Simulation summary

1. VCrInC (#164): DFT (r2SCAN) atomic volume 13.5 Å^3/atom
2. CrTi4Te8 (C2/m): r2SCAN+rVV10 atomic volume 25.9 Å^3/atom
3. bloedite-type Na<sub>2</sub>Fe(SO<sub>4</sub>)<sub>2</sub>·4H<sub>2</sub>O: r2SCAN+U atomic volume 9.9 Å^3/atom
4. C<sub>6</sub>H<sub>10</sub>CdCl<sub>4</sub>N<sub>2</sub> (#14): r2SCAN+rVV10 atomic volume 12.0 Å^3/atom [experimental value: volume = 12.26 Å³/atom (296 K, diffraction)]
5. Y<sub>5</sub>Ru<sub>2</sub> (#15): DFT (r2SCAN) atomic volume 26.1 Å^3/atom
6. Cs<sub>2</sub>In<sub>3</sub>Br<sub>8</sub> (#12): r2SCAN+rVV10 atomic volume 35.4 Å^3/atom
7. BaCa2(AsO4)2 (R-3): DFT (r2SCAN) atomic volume 13.5 Å^3/atom
8. La<sub>2</sub>Ni<sub>2</sub>Pt<sub>5</sub>In (#127): DFT (r2SCAN) atomic volume 17.9 Å^3/atom